Calculated properties

Cs3Sn2Cl7 (space group I4/mmm) / r2SCAN+rVV10 shifted to the HSE06 gap / RI at 589 nm (polarization ⊥ c) 2.25 / refractive index n in the crystallographic c direction at λ = 589 nm 2.06
Hf6Ge2B (space group P-62m) / r2SCAN / λ_dip (reflectance) 400 nm / reflectance at the local minimum of the reflection spectrum 37 %
CsTl2AcBr6 (space group R3) / r2SCAN shifted to the HSE06 gap+SOC / threshold energy for direct absorption of 1 per micrometer 4.22 eV / computed excess of the optical onset over the energy gap 0.11 eV / threshold energy for direct absorption of 10 per micrometer 4.32 eV / α_direct at λ = 589 nm 0.00 per μm / photovoltaic efficiency limit of a 0.5 μm film from direct optical transitions 0.0 %
C14H15NO2 (space group P21) / r2SCAN+rVV10 / mean Bader atomic volume of carbon 9.0 Å³ / mean Bader atomic volume of hydrogen 6.1 Å³ / mean Bader atomic volume of oxygen 13.5 Å³ / mean Bader atomic volume of nitrogen 14.2 Å³
SrPdAl (space group Pbcm) / r2SCAN / C44 54.4 GPa / C55 24.6 GPa / C66 16.2 GPa
PuPd2PH (space group Cmcm) / r2SCAN / absolute local spin moment on Pu including SOC 4.63 μB
Y4ZrSi3 (space group P-31m) / r2SCAN / bulk modulus 82.8 GPa
Cs2Ba(O2)2 (space group I-42d) / r2SCAN / ΔH_f -1.55 eV atom⁻¹
trinickel phosphide (space group P42/n) / r2SCAN / mean atomic volume 10.7 Å3/atom; vs lab value: Ni3P (I-4): volume = 10.98 Å³/atom (diffraction)
PdCu2Au2 (space group Cmc21) / r2SCAN / palladium 4d density of states at the Fermi energy per eV per palladium atom 0.27 / copper 3d density of states at the Fermi energy per eV per copper atom 0.13 / gold 5d density of states at the Fermi energy per eV per gold atom 0.092
ZnPuF5 (space group C2/c) / r2SCAN+U / magnetic moment per atom 0.00 μB/atom
KTlSO4 (space group P21/m) / r2SCAN / hole mass 8° off [101] 4.8 m₀ / hole mass 12° off [10−1] 7.0 m₀ / hole mass along the b-axis 8.6 m₀